Simulation summary

crystal & space group & system & functional & remark & result & experiment \\
\hline
ZrGa2-type TiAl2 & - & neutral oxygen interstitial, 36-atom simulation cell & PBEsol & - & maximum host-atom displacement Δr_max 0.261 Å & - \\
CdI2-type SnSe2 & - & 2D form, number of layers: 3 & PBE+D3(BJ) & - & cleavage energy E_cl 0.4 J/m^2 & - \\
InGaN2 & Pmc21 & (010) surface, 5.8 Å film & PBEsol & - & VBM depth below vacuum 5.3 eV & - \\
GeSiO4 & P2_1/c & (010) surface plane, 4.4 Å thick film & SevenNet-0 (machine-learned potential) & - & surface energy per unit area 0.8 J/m^2 & - \\
FeSi-type RuSi & P2_13 & - & HSEsol & doubtful: the step to a band edge, which was taken from another method's bands, may not hold here & theoretical band gap 0.6 eV & band gap = 0.26 eV (electrical transport) \\
Hf2TiC3 & P-3m1 & - & LDA & - & electronic DOS in a window of about ±0.2 eV centered on the Fermi energy 0.150 states/eV per atom & - \\
TaN & P6_3/mmc & (10-10) surface plane, 10.1 Å thick film & r2SCAN & - & work function Φ 4.5 eV & TaN (phase not stated): work function = 4.3 eV (film, approximate, gate metal) \\
SnMo3S8 & P-6m2 & neutral Sn-on-S antisite (site 3 of 4), 36-atom cell & optB88-vdW & - & electronic DOS in a window of about ±0.4 eV centered on the Fermi energy 0.264 states/eV per atom & - \\